Formula, Space group, Case, lab value, Method, Result
SiGe, P3m1, +2% biaxial strain in the (0001) plane, -, DFT (PBEsol), calculated min. direct gap 0.165 eV
K2TaNbO6, No. 25, -, -, DFT (PBE), lattice constant a 4.012 Å; b 8.026 Å; c lattice constant 4.105 Å; density ρ 5.628 g/cm^3; mean nearest-neighbour distance 2.119 Å
cuprite-type argentous oxide, -, -, -, DFT (PBE), wavenumber of the lowest-lying optical phonon at the Brillouin zone centre (negative if imaginary) 44.85 1/cm
CeZrNi4, No. 216, +3% uniaxial strain along [111], -, LAK, D(E) averaged from about 0.2 eV below to about 0.2 eV above EF 1.319 states/eV per atom
VTa2NbO8, Cmm2, +2% biaxial strain in the (001) plane, -, DFT (PBEsol), D(E) averaged from about 0.4 eV below to about 0.4 eV above EF 0.381 states/eV per atom; spin polarization ratio near the Fermi energy 28.67 %; maximum site-projected spin moment 1.946 Bohr magnetons; mean in-plane stress (negative in compression) 7.028 GPa
gallium(II) telluride, No. 186, -, GaTe (C2/m): volume 29.94 Å³/atom (diffraction), PBE+D3(BJ), atomic volume 30 Å³/atom
Janus SnSSe, P3m1, +0.5% biaxial strain in the (0001) plane, -, PBE0, calculated min. direct gap 2.467 eV
CdSnO3, C2/m, "+2% biaxial strain in the (001) plane, other dimensions held", -, DFT-LDA, mean nearest-neighbour distance 2.052 Å; minimum first-shell coordination distance d_min of O 1.975 Å; maximum distance from O to its first-shell neighbors 2.231 Å